Calculated properties

Within v2-sregTM, B1 cadmium monoxide is found to have a density of states within about 0.2 eV of the Fermi level of 0.217 states/eV per atom and a mean Fermi velocity of 2.093 10⁵ m/s.
Nb₂Hf₂C₃N (space group Pmmm) was studied in BEEF-vdW, where its density of states within about 0.2 eV of the Fermi level equals 0.244 states/eV per atom.
AlCoIrZr (space group F4̄3m) ((001) biaxial strain, ε = +2.4%) was studied in vdW-DF-cx, where its density of states within about 0.2 eV of the Fermi level equals 0.447 states/eV per atom, its mean Fermi velocity equals 3.273 10⁵ m/s, its spin polarisation near the Fermi level equals 38.81 %, its largest spin moment on one atom equals 0.938 μB, its energy relative to the unstrained cell equals 13.15 meV/atom and its mean in-plane stress, positive in tension equals 5.910 GPa.
Within HSE06, Ti₄C (space group I4₁/amd) (at the lattice parameters of V₄C) is found to have a density of states within about 0.2 eV of the Fermi level of 0.568 states/eV per atom.
NiWTa₂ (space group P4/mmm) was studied in LAK, where its density of states within about 0.2 eV of the Fermi level equals 0.865 states/eV per atom and its mean Fermi velocity equals 3.262 10⁵ m/s.
C16 NiZr₂ (uniaxial [110] strain of +2.25%, laterally clamped) was studied in r2SCAN, where its density of states within about 0.2 eV of the Fermi level equals 0.978 states/eV per atom, its energy relative to the unstrained cell equals 4.396 meV/atom and its uniaxial stress, positive in tension equals 3.288 GPa.
Within PBEsol, Sn₂TiHf₃ (space group Fmm2) (at the lattice parameters of Hf₃TiGe₂) (remark: doubtful) is found to have a density of states within about 0.2 eV of the Fermi level of 0.304 states/eV per atom.
Within TPSS, L12 Fe₃Ge is found to have a density of states within about 0.2 eV of the Fermi level of 0.668 states/eV per atom, a mean Fermi velocity of 2.651 10⁵ m/s, a spin polarisation near the Fermi level of -50.24 % and a largest spin moment on one atom of 2.170 μB. As measured, Fe3Ge (Pm-3m) has an ordered moment of 2.2 μB (for Fe, by magnetisation measurements).